{"compound": "α-MnMoO4", "method": "r2SCAN", "formation energy per atom [eV per atom]": -2.14, "expt.": "formation enthalpy = -284.8 kcal/mol (298 K, solution calorimetry)"}
{"compound": "tetragonal LaC2", "space_group": "I4/mmm", "method": "r2SCAN", "formation energy per atom [eV per atom]": -0.32, "expt.": "formation enthalpy = -17 kcal/mol (298 K)"}
{"compound": "tetragonal Cd1 Cs1 Li1 Te2", "space_group": "I-4m2", "method": "HSE06", "formation energy per atom [eV per atom]": -1.04}
{"compound": "orthorhombic Ag1 S1 Sc2", "space_group": "Cmcm", "method": "r2SCAN", "formation energy per atom [eV per atom]": -1.15}
{"compound": "orthorhombic N5 Ta3", "space_group": "Cmcm", "method": "r2SCANh", "formation energy per atom [eV per atom]": -1.29, "expt.": "formation enthalpy = -1.101 eV/atom (powder, high-temperature oxide melt drop solution calorimetry)"}
{"compound": "hexagonal Br1 Cs3 O1", "space_group": "P63/mmc", "method": "r2SCAN+rVV10", "formation energy per atom [eV per atom]": -1.58}
{"compound": "monoclinic In2 Sc3 Te6", "space_group": "C2/m", "method": "r2SCAN+rVV10", "formation energy per atom [eV per atom]": -1.06}
{"compound": "orthorhombic C1 Hf1 Nb3", "space_group": "Pnma", "method": "r2SCAN", "formation energy per atom [eV per atom]": -0.14}
{"compound": "hexagonal O9 Rb2 Si3 Sn1", "space_group": "P63/m", "method": "HSE06", "formation energy per atom [eV per atom]": -2.54}
{"compound": "PdGe64", "space_group": "R-3m", "method": "r2SCAN", "formation energy per atom [eV per atom]": 0.02}
{"compound": "rhombohedral In1 Pr1 Te2", "space_group": "R-3m", "method": "r2SCAN+rVV10", "formation energy per atom [eV per atom]": -1.16}
{"compound": "orthorhombic Mg2 O5 Te1", "space_group": "Cmcm", "method": "r2SCAN+rVV10", "formation energy per atom [eV per atom]": -2.13}